Crystal	Space group	Theory	Result	experiment
Ruddlesden-Popper Sr2TiO4	I4/mmm	G0W0@r2SCAN	calculated difference between the direct and fundamental G0W0 band gaps without excitonic effects 0.29 eV	-
tetragonal Ba3Zr2O7	I4/mmm	DD-r2SCANH with spin-orbit coupling	bandgap difference (lowest direct − fundamental, DD-r2SCANH) 0.14 eV	-
orthorhombic TiSnSb	Fddd	r2SCAN meta-GGA	average volume per atom 22 Å^3/atom	volume 21.56 Å³/atom (diffraction)
(100) monoclinic VNi4Ge surface	C2/m	r2SCAN meta-GGA	work function 4.8 eV	-
(110) orthorhombic YRe2SiC surface	Cmcm	r2SCAN+rVV10	E_surf 2.5 J/m²	-
Zr4Pd2O	Fd-3m	DFT (PBEsol)	magnetization M 0.0 μ_B/atom	-
TiHSe	P-6m2	r2SCAN+rVV10	maximum local magnetic moment 0.63 μ_B; μ_0M_s 0.28 T; absolute spin polarisation at the Fermi level 55 %; magnetic energy difference ΔE = E_other − EFM (lowest-energy other order) 14.6 meV per magnetic atom	-
(211) L12 TaRh3 surface	-	DFT (PBEsol)	work function 4.6 eV	-
trigonal MgZn4O5	P3m1	r2SCAN meta-GGA	electronic part of the relative permittivity at the r²SCAN level 3.94	-
(11-20) trigonal Sc2Ti4O9 surface	P-3c1	r2SCAN meta-GGA	E_surf 1.4 J/m²	-
monoclinic Cu2HgGeTe3S	Cm	HSE06 hybrid DFT	E_form -0.3 eV atom⁻¹	-
trigonal Mg2CdO3	P-3m1	HSE06 hybrid DFT	calculated Eg (direct) 3.83 eV; crystallographic density Dx 5.49 g/cc; formation energy ΔEcp relative to the most competing phases 55 meV atom⁻¹	-